Computed values

With GGA-PBEsol, we obtain for WSTe in F-43m a density of states within about 0.4 eV of the Fermi level of 0.631 states/eV per atom.
With r²SCAN, we obtain for tetragonal Cr4Ga in I4/m a density of states within about 0.4 eV of the Fermi level of 0.631 states/eV per atom and a highest zone-centre vibration of the computed cell of 344.4 cm⁻¹.
With rVV10, we obtain for trigonal antimony monophosphide in P-3m1 a density of states within about 0.4 eV of the Fermi level of 0.186 states/eV per atom and a highest zone-centre vibration of the computed cell of 330.2 cm⁻¹.
Calculations on monoclinic ordered InP0.25As0.75 in C2/m with HSE yield a density of states within about 0.4 eV of the Fermi level of 0.409 states/eV per atom, a shear modulus (Hill average) of 32.15 GPa, a Young's modulus (Hill average) of 84.38 GPa, a Poisson's ratio (Hill average) of 0.312, a longitudinal speed of sound in a polycrystal of 4.205 km/s and a transverse speed of sound in a polycrystal of 2.197 km/s.
Calculations on Mg4IrCu in I422 with HSE yield a density of states within about 0.4 eV of the Fermi level of 0.210 states/eV per atom.
With optB86b-vdW, we obtain for monoclinic Zr8AgAuIn2 in C2/m ((001) plane strained biaxially by +1%) a density of states within about 0.4 eV of the Fermi level of 0.980 states/eV per atom.
With GGA-PBEsol, we obtain for Pt2Ni4AlGe5 in I4/mmm a density of states within about 0.4 eV of the Fermi level of 0.443 states/eV per atom.
With HSE, we obtain for Pt2PdGa in Fmmm a density of states within about 0.4 eV of the Fermi level of 0.437 states/eV per atom.
With DFT-LDA, we obtain for cubic Ag3Sn in Pm-3m a density of states within about 0.4 eV of the Fermi level of 0.317 states/eV per atom.
Calculations on monoclinic ordered BaAuAgSn0.5Ge1.5 in C2 with HISS+SOC yield a density of states within about 0.4 eV of the Fermi level of 0.294 states/eV per atom.
With HSE, we obtain for orthorhombic CaCo2SiSb in Fmm2 a density of states within about 0.4 eV of the Fermi level of 0.243 states/eV per atom.
With r2SCAN+rVV10, we obtain for orthorhombic Hf2ZrPt3Ni3Zn3 in Imm2 a density of states within about 0.4 eV of the Fermi level of 0.575 states/eV per atom.
Calculations on monoclinic CuPb2As3 in Cc ((010) plane strained biaxially by +1.5%) with DFT-LDA yield a density of states within about 0.4 eV of the Fermi level of 0.274 states/eV per atom, an energy relative to the unstrained cell of 3.637 meV/atom and a mean in-plane stress, positive in tension of 1.331 GPa.
With r²SCAN, we obtain for Ti2AlC in R3m a density of states within about 0.4 eV of the Fermi level of 0.392 states/eV per atom and a highest zone-centre vibration of the computed cell of 682.5 cm⁻¹.
Calculations on rock-salt chromium(III) nitride in Fm-3m with WC yield a density of states within about 0.4 eV of the Fermi level of 0.914 states/eV per atom, a spin polarisation near the Fermi level of 62.81 % and a largest spin moment on one atom of 2.316 μB. Experiment gives it an ordered moment of 2.4 μB (for Cr, in the orthorhombic phase below the Néel point, by neutron diffraction).
Calculations on GePb3C3Sn in Cm with r²SCAN yield a density of states within about 0.4 eV of the Fermi level of 0.083 states/eV per atom and a highest zone-centre vibration of the computed cell of 547.7 cm⁻¹.
With r²SCAN, we obtain for monoclinic Ta3W5N8 in C2/m a density of states within about 0.4 eV of the Fermi level of 0.382 states/eV per atom and a highest zone-centre vibration of the computed cell of 610.7 cm⁻¹.
Calculations on Ag10PtAu in Fmmm (+3% biaxial strain in the (100) plane) with r²SCAN yield a density of states within about 0.4 eV of the Fermi level of 0.270 states/eV per atom and a mean in-plane stress, positive in tension of 4.810 GPa.
With optB86b-vdW, we obtain for hexagonal HfTa5N6 in P-6m2 (in the HfZr5N6 lattice) a density of states within about 0.4 eV of the Fermi level of 0.315 states/eV per atom.
With MN15-L, we obtain for trigonal Mn2PtNi9 in P-3m1 a density of states within about 0.4 eV of the Fermi level of 0.870 states/eV per atom, a spin polarisation near the Fermi level of -67.79 % and a largest spin moment on one atom of 4.035 μB.
Calculations on hexagonal InGaSb in P63/mmc with rSCAN yield a density of states within about 0.4 eV of the Fermi level of 0.356 states/eV per atom.
Calculations on monoclinic Ni5Pd3Ag2 in C2 with BLYP yield a density of states within about 0.4 eV of the Fermi level of 1.420 states/eV per atom, a spin polarisation near the Fermi level of -55.00 % and a largest spin moment on one atom of 0.685 μB.
Calculations on monoclinic SnHfTa2S8 in P2/m with HSE06+D3(BJ) yield a density of states within about 0.4 eV of the Fermi level of 0.285 states/eV per atom.
Calculations on CoIr5Ni3 in P31m with r²SCAN yield a density of states within about 0.4 eV of the Fermi level of 1.183 states/eV per atom, a spin polarisation near the Fermi level of -19.08 %, a highest zone-centre vibration of the computed cell of 264.4 cm⁻¹, a largest spin moment on one atom of 1.894 μB and an energy of mixing from Ir2Ni and Co2Ni in the P-3m1 structure of 27.41 meV/atom.
Calculations on orthorhombic copper(II) cyanamide in Cmcm with GGA-PBEsol yield a density of states within about 0.4 eV of the Fermi level of 0.542 states/eV per atom.
Calculations on trigonal WMoRhAl9 in P312 with GGA-PBEsol yield a density of states within about 0.4 eV of the Fermi level of 0.352 states/eV per atom, a shear modulus (Hill average) of 80.47 GPa, a Young's modulus (Hill average) of 203.4 GPa, an elastic constant C11 of 234.5 GPa, an elastic constant C12 of 101.3 GPa and an elastic constant C13 of 87.94 GPa.
With HSE, we obtain for cubic CrAu3 in Pm-3m a density of states within about 0.4 eV of the Fermi level of 0.238 states/eV per atom, a spin polarisation near the Fermi level of -22.27 % and a largest spin moment on one atom of 4.200 μB.
Calculations on La6Al3Ga2Ge in C2 with HSE03 yield a density of states within about 0.4 eV of the Fermi level of 0.811 states/eV per atom.
With optB88-vdW, we obtain for A15 Nb3Si a density of states within about 0.4 eV of the Fermi level of 1.125 states/eV per atom.
Calculations on monoclinic Sc6BiSbPS3 in C2 with WC yield a density of states within about 0.4 eV of the Fermi level of 0.445 states/eV per atom.
With PBEsol+D3(BJ), we obtain for Ca2CdCuGa6 in C222 a density of states within about 0.4 eV of the Fermi level of 0.263 states/eV per atom and an energy of mixing from CaCdGa3 and CaCuGa3 in the I-4m2 structure of -8.349 meV/atom.
With GGA-PBEsol, we obtain for tetragonal TaMo4 in I4/mmm (remark: doubtful: it relaxed to a cell whose proportions differ from the given one's by over 8%) a density of states within about 0.4 eV of the Fermi level of 0.504 states/eV per atom.